First-principles data

Within DFT-r2SCAN, Pt2GeSi (P4/mmm) (at the lattice parameters of Ni2GeSi) is found to have a density of states within about 0.2 eV of the Fermi level of 0.314 states/eV per atom and a mean Fermi velocity of 9.141 10⁵ m/s. Within DFT-PBEsol, V2O5 (I4/mmm) (at 4 GPa) is found to have a density of states within about 0.2 eV of the Fermi level of 0.292 states/eV per atom. Within DFT-PBEsol, intermetallic MnFe3 (P4/mmm) (+1% equibiaxial strain in (100)) is found to have a density of states within about 0.2 eV of the Fermi level of 1.018 states/eV per atom, a mean Fermi velocity of 2.536 10⁵ m/s, a spin polarisation near the Fermi level of 41.85 %, a largest spin moment on one atom of 2.317 μB, an energy relative to the unstrained cell of 1.976 meV/atom and a mean in-plane stress, positive in tension of 2.927 GPa. intermetallic HfZrW2Mo2 (Imm2) (+2.25% equibiaxial strain in (001)) was studied in SCAN, where its density of states within about 0.2 eV of the Fermi level equals 0.478 states/eV per atom. Within DFT-r2SCAN, hafnium vanadium titanium oxide (HfVTiO6) (P3m1) is found to have a density of states within about 0.2 eV of the Fermi level of 0.282 states/eV per atom, a spin polarisation near the Fermi level of 100 % and a largest spin moment on one atom of 1.087 μB. lead ruthenium phosphide (PbRuP2) (R3m) (at 6 gigapascals) was studied in revTPSS, where its density of states within about 0.2 eV of the Fermi level equals 0.581 states/eV per atom and its mean Fermi velocity equals 4.745 10⁵ m/s. Cu3Al (Pmmm) was studied in WC, where its density of states within about 0.2 eV of the Fermi level equals 0.281 states/eV per atom and its mean Fermi velocity equals 10.20 10⁵ m/s. intermetallic MnFe2 (Fmmm) was studied in DFT-PBEsol, where its density of states within about 0.2 eV of the Fermi level equals 1.156 states/eV per atom, its mean Fermi velocity equals 2.949 10⁵ m/s, its spin polarisation near the Fermi level equals 49.13 % and its largest spin moment on one atom equals 2.255 μB. Within MS2, Pd3Pt2Ge2Si3 (P3m1) is found to have a density of states within about 0.2 eV of the Fermi level of 0.399 states/eV per atom. Within DFT-r2SCAN, cupric oxide (P6_3mc) is found to have a density of states within about 0.2 eV of the Fermi level of 1.104 states/eV per atom and a mean Fermi velocity of 2.338 10⁵ m/s. hcp cobalt (+1.2% equibiaxial strain in (0001)) was studied in DFT-r2SCAN, where its density of states within about 0.2 eV of the Fermi level equals 0.782 states/eV per atom, its spin polarisation near the Fermi level equals -68.42 %, its largest spin moment on one atom equals 1.787 μB, its energy relative to the unstrained cell equals 4.449 meV/atom and its mean in-plane stress, positive in tension equals 5.412 GPa. As measured, unstrained Co (P63/mmc) has an ordered moment of 1.71 μB (powder, for Co). Within DFT-PBEsol, TaSnTe4 (P3m1) is found to have a density of states within about 0.2 eV of the Fermi level of 0.780 states/eV per atom. Within DFT-PBEsol, intermetallic NbV2In (Ama2) (-1.5% equibiaxial strain in (001)) is found to have a density of states within about 0.2 eV of the Fermi level of 1.182 states/eV per atom. Within DFT-PBEsol, VSiC2 (P6_3mc) (at the lattice parameters of TaSiC2) is found to have a density of states within about 0.2 eV of the Fermi level of 0.584 states/eV per atom. intermetallic NiFe (P-6m2) ([1-100] axis strained by -2.4%, remaining dimensions unchanged) was studied in DFT (LDA), where its density of states within about 0.2 eV of the Fermi level equals 1.098 states/eV per atom, its mean Fermi velocity equals 2.995 10⁵ m/s, its spin polarisation near the Fermi level equals -24.52 % and its largest spin moment on one atom equals 2.150 μB. As measured, unstrained Fe0.5Ni0.5 (alloy, Fm-3m) has an ordered moment of 2.6 μB (for Fe, neutron diffraction and magnetometry). intermetallic Mn3Co (P4/mmm) (+3% equibiaxial strain in (001)) was studied in DFT-PBE (remark: doubtful), where its density of states within about 0.2 eV of the Fermi level equals 0.953 states/eV per atom, its mean Fermi velocity equals 2.163 10⁵ m/s, its spin polarisation near the Fermi level equals 55.95 %, its largest spin moment on one atom equals 2.896 μB, its energy relative to the unstrained cell equals 16.14 meV/atom and its mean in-plane stress, positive in tension equals 7.243 GPa. Within r²SCAN+SOC, In4N2PSb (Cm) (-1% equibiaxial strain in (001)) is found to have a density of states within about 0.2 eV of the Fermi level of 0.139 states/eV per atom. orthorhombic NiGe (Pnma) was studied in revPBE, where its density of states within about 0.2 eV of the Fermi level equals 0.298 states/eV per atom. intermetallic BiPd (P6_3/mmc) (+0.8% strain applied along the [1-100] axis) was studied in PW91, where its density of states within about 0.2 eV of the Fermi level equals 0.498 states/eV per atom, its mean Fermi velocity equals 8.455 10⁵ m/s, its energy relative to the unstrained cell equals 0.158 meV/atom and its uniaxial stress, positive in tension equals 0.276 GPa. NbTiGe2Si2 (C2) was studied in DFT-PBE, where its density of states within about 0.2 eV of the Fermi level equals 0.295 states/eV per atom. Within LDA (VWN), nickel vanadium arsenide (NiVAs2) (Pmn2_1) is found to have a density of states within about 0.2 eV of the Fermi level of 0.923 states/eV per atom and a largest spin moment on one atom of 0.001 μB. platinum iridium silicide (PtIrSi) (F-43m) was studied in rSCAN, where its density of states within about 0.2 eV of the Fermi level equals 0.277 states/eV per atom and its mean Fermi velocity equals 11.06 10⁵ m/s. Within DFT-PBEsol, gold aluminum sulfide (AuAlS2) (R3m) is found to have a density of states within about 0.2 eV of the Fermi level of 0.147 states/eV per atom. Pt4VSi3 (Pm) was studied in DFT-PBEsol, where its density of states within about 0.2 eV of the Fermi level equals 0.595 states/eV per atom, its spin polarisation near the Fermi level equals 25.51 % and its largest spin moment on one atom equals 1.499 μB.